Calculated properties

[r2SCANh] trigonal Ge₂ReO₆ (space group P3̄1m): largest site-resolved magnetic moment = 1.53 μB, saturation magnetisation μ_0M_s = 0.00 T, FM stabilisation energy against the most favourable competing order = -24 meV per magnetic atom
[r2SCAN+U] tetragonal CrNdO₄ (space group I4₁/amd) (remark: 4f moments left out): largest site-resolved magnetic moment = 0.75 μB, saturation magnetisation μ_0M_s = 0.00 T, FM stabilisation energy against the most favourable competing order = -10 meV per magnetic atom [experiment: ordered moment 0.66 μB (for Cr, 2 K, powder neutron diffraction)]